DFT results

Crystal  Symmetry  Theory  Spin moment of chromium [Bohr magnetons]  observed
monoclinic chromium tetraphosphide  C2/c  LDA  0.00  -
clinopyroxene LiCrGe$_{2}$O$_{6}$  P2$_{1}$/c  revPBE  2.36  ordered moment = 2.33 μB (monoclinic pyroxene, low-temperature, powder, for Cr, neutron diffraction)
monoclinic chromium monosulfide  -  MS2  3.21  ordered moment = 3.4 μB (monoclinic, for Cr, neutron diffraction)
trigonal chromium heminitride  P$\bar{3}$1m  BLYP  1.23  -